When Li2ZrO3 (C2/c) is measured, the smallest direct gap is 5.5 eV (powder, UV-vis diffuse reflectance). Li2ZrO3 (Cmmm) was studied in HSE, where its theoretical band gap equals 5.16 eV.
Within r²SCAN, HgBe4Se4Te (Imm2, no. 44) is found to have a lowest optical phonon at the zone centre (negative if imaginary) of 26.05 cm⁻¹.
Within vdW-DF3-opt2, Hf4Ga3Si5 (Cm) is found to have a density of states within about 0.4 eV of the Fermi level of 0.336 states/eV per atom.
Ti (P6/mmm, no. 191) (ε = +1.5% along [0001], all other strain components zero) was studied in MEAM (force field), where its energy relative to the unstrained cell equals 2.333 meV/atom and its uniaxial stress, positive in tension equals 2.770 GPa.
Within PET-MAD-S 1.6 (machine-learned potential), In4Al2AsBi5 (P3m1) (on the lattice of In4Al2AsSb5) (remark: without LO-TO splitting) is found to have a highest zone-center phonon of 313 cm-1.
KGeO3 (P4mm, no. 99) was studied in r²SCAN, where its formation energy equals -1.42 eV/atom.
Within r²SCAN, In4AlPAs4 (R3m) is found to have an electron effective mass of 0.05 m_e.
Within r²SCAN, LaO (Fddd) is found to have a formation energy of -3.04 eV/atom.
Within HSE, BeZn3Te4 (P-4m2, no. 115) (+1.2% (100) biaxial strain) is found to have a theoretical band gap of 2.46 eV.
Within HSE, ScAlO3 (R3c) is found to have a theoretical band gap of 6.65 eV.
Within MACE-MPA-0 (machine-learned potential), Zr4CdAg (P4/mmm, no. 123) is found to have an elastic constant C44 of 50.41 GPa, a Poisson's ratio (Hill average) of 0.337, a longitudinal speed of sound in a polycrystal of 4.141 km/s, a transverse speed of sound in a polycrystal of 2.052 km/s and an elastic Debye temperature of 244.6 K.
Within HSE, NbRh2Pd (P4/mmm, no. 123) is found to have a theoretical band gap of 0.00 eV.
In2Ga2PSb3 (Cm, no. 8) (at 4.5 GPa) was studied in GGA-PBEsol, where its lowest optical phonon at the zone centre (negative if imaginary) equals 26.84 cm⁻¹.
Within rVV10, HfZrTiS6 (P3m1) is found to have a lowest optical phonon at the zone centre (negative if imaginary) of -54.76 cm⁻¹.
Within vdW-DF-cx, AuCu2PSe4 (I-42m, no. 121) is found to have a volume of 21.9 Å³/atom.
ZrPtPdZn (Imm2, no. 44) (using the ZrPtNiZn cell parameters) was studied in HSE (remark: without LO-TO splitting), where its highest zone-center phonon equals 215 cm-1.